Computed values

Within LDA (VWN), Ca2ZnN2 (I4/mmm) is found to have a calculated smallest valence-to-conduction band gap at the same k-point of 1.015 eV. As measured, Ca2ZnN2 (I4/mmm) has a smallest direct gap of 1.9 eV (crystalline Ca2ZnN2, powder).
Be2HgS3 (P63mc, #186) was studied in r2SCAN, where its calculated smallest valence-to-conduction band gap at the same k-point equals 1.367 eV.
Within HSE06, CdF4Mg (Cmmm, #65) ((010) in-plane biaxial strain of -3%) is found to have a calculated smallest valence-to-conduction band gap at the same k-point of 6.820 eV.
Within HSE06@PBE, AlGaSb2 (Pm, #6) (uniaxial strain ∥ [010]: +1.6%, transverse dimensions constant) is found to have a calculated smallest valence-to-conduction band gap at the same k-point of 0.929 eV.